Simulation summary

PtY2O5 (space group C2/m); DFT (PBEsol); volume: 13 Å³ per atom
V4C2P (space group Cmcm); r2SCAN meta-GGA; volume: 11 Å³ per atom
Ni4SiB (space group P-6); r2SCAN meta-GGA; volume: 10 Å³ per atom
HfTi3N4 (space group Pm-3m); r2SCAN meta-GGA; volume: 10 Å³ per atom
LiBC (space group P6_3/mmc); r2SCAN meta-GGA; volume: 8 Å³ per atom
Mg6ZnC3 (space group Ia-3); r2SCAN meta-GGA; volume: 16 Å³ per atom
Ni16Ti6Si7 (space group Fm-3m); r2SCAN meta-GGA; volume: 12 Å³ per atom
Ta2LaSrO3N3 (space group Pmc2_1); HSE06 hybrid DFT; volume: 13 Å³ per atom
PbSc2B (space group P6_3/mmc); DFT (PBEsol); volume: 20 Å³ per atom
Sb4TeSe5 (space group P21/m); r2SCAN+rVV10; volume: 29 Å³ per atom
ZnLaPO (space group P4/nmm); r2SCAN+rVV10; volume: 18 Å³ per atom
WO3 (space group Aem2); HSE06 hybrid DFT; volume: 14 Å³ per atom [experiment: WO3 (P21/c): volume 13.22 Å³/atom (diffraction)]
Zn3W3O8 (space group Cm); r2SCAN+U; volume: 11 Å³ per atom
NbMn3O8 (space group P1); HSE06 hybrid DFT; volume: 10 Å³ per atom
Sc2GeAsO2 (space group P2_1/m); r2SCAN meta-GGA; volume: 16 Å³ per atom
NbWReS6 (space group P21/m); r2SCAN meta-GGA; volume: 19 Å³ per atom